| Compound | Symmetry | System | Theory | Remark | Result | experiment |
|---|---|---|---|---|---|---|
| Zn2GaPN4 | I-4 | - | r²SCAN+rVV10 | - | volume per atom 10.5 A^3/atom | - |
| YFe₂Al | No. 51 | - | r2SCAN | - | G-modulus 55 GPa; E 137 GPa | - |
| V4GaAlN2 | P-6m2 | no spin | r2SCAN | - | calculated density 5.93 g/cm3; cohesive energy (E_coh) 5.21 eV atom⁻¹; density of states at the Fermi level 0.657 per eV per atom | - |
| MgSn2O3 | Pnma | - | HSE06 | - | net magnetic moment μ 0.00 Bohr magnetons per atom | - |
| GaSiTe | No. 166 | - | r²SCAN+rVV10 | - | calculated lowest direct bandgap 1.25 eV | - |
| LiCu₂TaSe₄ | No. 111 | - | r2SCAN | - | total (electronic + ionic) dielectric constant ε0 for screening of a point charge 5.7 | - |
| magnesium tetraboride (MgB₄) | No. 62 | - | r²SCAN+rVV10 | - | elongation of the Wulff polyhedron 1.001; degree of flatness of the equilibrium particle shape 1.24; fraction of the Wulff shape covered by the predominant {hkl} family 31 %; Wulff-shape surface energy Σγ_hkl A_hkl/ΣA_hkl 2.30 J/m^2; 5 nm particle formation energy -0.012 eV atom⁻¹; Wadell sphericity of the Wulff polyhedron 0.95 | - |
| K₄SeCl₂ | No. 141 | Ba replacing K (Ba_K) | the study of a defect in HSE06 (on r²SCAN+rVV10's structures) | - | HSE06 depth of the defect's deepest level from the nearer band edge 0.14 eV; EC − ED of the dopant (HSE06) 0.14 eV | - |
| Ga₂GeSe | No. 122 | - | r2SCAN | - | G-modulus 36 GPa; E 89 GPa | - |
| Mn₆Co₅Ge | No. 65 | (132) surface plane | r2SCAN | - | E_surf 2.15 J/m^2 | - |
| Ag₄CdSi₂S₇ | No. 9 | - | r2SCAN | - | volume per atom 21.8 A^3/atom | - |
| ordered Bi₂Te₂.₅S₀.₅ | No. 166 | - | HSE06 | - | calculated lowest direct bandgap 0.72 eV | - |
| Hf₃MnCo₈ | No. 160 | single copper impurity atom | r2SCAN | - | Cu solution enthalpy 0.01 eV; enthalpy of solution of Cu at saturation 0.10 eV; lattice volume change per dissolved copper atom -5.5 Å^3; heat of solution at saturation minus that from the element 0.09 eV | - |
| ordered ScTe₀.₅Se₀.₅ | No. 160 | - | r2SCAN | - | bulk modulus K 78 GPa | - |
| LuSb15Br48 | Cm | (11-1) surface | r²SCAN+rVV10 | - | E_surf 0.17 J/m^2 | - |
| NdNi4Si | Cmmm | - | r2SCAN | 4f moments left out | net magnetic moment μ 0.00 Bohr magnetons per atom | - |
| Ag4Ir3V(SO4)8 | P-1 | - | r²SCANh | - | calculated band gap 2.00 eV | - |
| Cr₄Sn₃Sb(PO₄)₈ | No. 8 | - | r²SCAN+U | - | ΔEf -2.24 eV atom⁻¹ | - |
| Rb₂SiSeS₂ | No. 2 | - | r²SCAN+rVV10 | - | net magnetic moment μ 0.00 Bohr magnetons per atom | - |
| PtCd2In | P63/mmc | - | RPBE | on (10−12) | double-layer capacitance (RPBE) 18.4 μF/cm²; DFT-RPBE potential of zero charge (pzc) -0.86 V | - |
| BaZn2Si2O7 | Cmcm | - | r²SCAN+rVV10 | - | G-modulus 27 GPa; E 74 GPa | - |
| RbCuTe₂ | No. 14 | - | r²SCAN+rVV10 | - | bulk modulus K 26 GPa | - |
| Y₂RhZn | No. 11 | (010) surface plane, slab: large | RPBE | - | RPBE ΔE_ads(*O) -2.204 eV | - |
| PbGe₃Se₄ | No. 6 | - | DD-r²SCANH with spin-orbit coupling | - | calculated band gap 0.94 eV | - |
| Hf4SnC3 | P63/mmc | - | PBEsol | - | volume per atom 14.6 A^3/atom | - |
| Cd3ZnS4 | P-43m | - | G0W0 from r²SCAN, before the exciton | - | calculated fundamental gap from G0W0 without electron–hole interaction 2.54 eV | - |
| Sc₂Ti₃Ge₄ | No. 62 | (100) surface plane | r2SCAN | - | vacuum work function 3.68 eV | - |
| Ga(SH)S | No. 29 | - | r²SCAN+rVV10 | - | calculated density 3.00 g/cm3; signed distance to the hull of all other phases (positive above) 12 meV/atom; cohesive energy (E_coh) 3.43 eV atom⁻¹ | - |
| MgHg₂Te₃ | No. 9 | - | r2SCAN | - | ΔEf -0.48 eV atom⁻¹ | - |
| Li2BeSiO4 | Pc | - | HSE06 | - | volume per atom 8.8 A^3/atom | volume 8.88 Å³/atom (diffraction) |
| LaMg₈Al₄ | No. 139 | (100) surface plane | r2SCAN | - | E_surf 0.78 J/m^2 | - |
| NaLiAu₂Ge₂ | No. 31 | (011) surface plane | r2SCAN | - | non-dissociative H₂ adsorption energy with the r2SCAN functional -0.10 eV | - |